First-principles data

Compound; Space group; System; Method; Result; experiment
GaAl2N3; #164; +2.4% [0001]/[1-100] shear strain; DD-r2SCANH; computed direct gap Eg,dir 5.959 eV; GaAl2N3 (alloy, P63mc): band gap 4.87 eV (film, optical transmittance and reflectance)
SnO2; #82; -; DFT-LDA; computed direct gap Eg,dir 2.264 eV; SnO2 (rutile, P42/mnm): band gap 3.5 eV
ScAt3; #63; -; HSE06+D3(BJ); "computed direct gap Eg,dir 2.052 eV; G_VRH 11.10 GPa; Young's modulus (Voigt–Reuss–Hill average) 27.69 GPa; Poisson's ratio (Voigt–Reuss–Hill average) 0.247"; -
SrPdCl6; R-3m; -; SCAN; computed direct gap Eg,dir 1.155 eV; -
GaAl3P3Sb; #25; lattice fixed to that of GaAl3P3As; HSE06 hybrid DFT; computed direct gap Eg,dir 1.393 eV; -
YGeTe3; #162; -; HSE06+D3(BJ); "computed direct gap Eg,dir 1.274 eV; reciprocal of the direction-averaged inverse hole effective mass 0.381 m_0"; -
MgCd2Zn2O5; #44; -; HSE06 hybrid DFT; computed direct gap Eg,dir 1.884 eV; -
CsRbZn2As2; #164; -; HSE06 hybrid DFT; "computed direct gap Eg,dir 1.067 eV; reciprocal of the direction-averaged inverse hole effective mass 0.160 m_0"; -
Bi2OS2; #129; +2.25% [001]/[100] shear strain; HSE06+D3; "computed direct gap Eg,dir 1.202 eV; energy difference ΔE with respect to the unstrained lattice 0.318 meV/atom; τ_shear 0.249 GPa"; Bi2OS2 (P4/nmm): optical gap 0.99 eV (from a Tauc plot that assumes a direct transition, at an unstated temperature, by diffuse reflectance, on a powder)
SrAg2S2; #164; -; DFT (PBEsol); computed direct gap Eg,dir 0.724 eV; -
Mg5ZnS2Te4; #156; -; TASK; computed direct gap Eg,dir 3.417 eV; -
Ba2HfZrO6; P4/mmm; -; HSE06 hybrid DFT; computed direct gap Eg,dir 4.917 eV; -